r2SCAN gives Mg3ZrCu4 (space group R-3m) an atomic volume of 15.7 A^3/atom. PET-OMAD-S (machine-learned potential) predicts that ScPd5Zn4 (space group P4/mmm) has an atomic volume of 14.4 A^3/atom. HSE06 predicts that MgC2 (space group P42/mnm) has an atomic volume of 12.7 A^3/atom. r2SCAN predicts that Ca3CuN2O (space group P4/mmm) has an atomic volume of 14.9 A^3/atom. HSE06 gives D024 TiPd3 (space group P63/mmc) an atomic volume of 14.7 A^3/atom. Experiment gives TiPd3 (Pm-3m) a volume of 13.94 Å³/atom (diffraction). r2SCAN predicts that Au2ZnAgPd4In4 (space group Cm) has an atomic volume of 17.4 A^3/atom. r2SCAN predicts that MnPd4Zn3 (space group Pmmm) has an atomic volume of 14.2 A^3/atom. rev-vdW-DF2 predicts that GaAlTeS (space group P3m1) has an atomic volume of 26.2 A^3/atom.